Simulation summary

According to rev-vdW-DF2, ZnGeO2 (Cmc21) has a volume of 11.9 Å³ per atom. At the rigid-ion Morse (force field) level, rhombohedral magnesium zinc oxide (MgZn5O6) (R3) ((0001)-plane biaxial strain: -2%) shows a volume of 11.5 Å³ per atom. At the LDA level, hexagonal ordered In0.5Ga0.5S (P-6m2) shows a volume of 22.8 Å³ per atom. At the PBEsol level, trigonal ordered In0.5Ga0.5N (P3m1) shows a volume of 13.6 Å³ per atom. At the PET-MAD-S 1.6 (machine-learned potential) level, HfZrSiGe (Pm) shows a volume of 17.9 Å³ per atom. At the r2SCAN level, cubic YSn3 intermetallic (Fm-3m) shows a volume of 27.5 Å³ per atom. At the PBE+D3(BJ) level, monoclinic ordered ZrS1.25Te0.75 (Pm) shows a volume of 24.7 Å³ per atom. At the MACE-MPA-0 (machine-learned potential) level, orthorhombic titanium tantalum sulfide (TiTaS4) (Cmmm) shows a volume of 20.0 Å³ per atom. At the PBE level, monoclinic Pb4SSe2Te (Pm) shows a volume of 37.6 Å³ per atom. At the MACE-MPA-0 (machine-learned potential) level, CeNi4Sn (Cmmm) shows a volume of 15.6 Å³ per atom. At the PBEsol level, rhombohedral InGaPAs (R3m) ((0001)-plane biaxial strain: +1.2%) shows a volume of 24.5 Å³ per atom. According to PBEsol, AuZn (P63/mmc) has a volume of 18.1 Å³ per atom. When AuZn (Pm-3m) is measured, the volume is 15.48 Å³/atom (diffraction).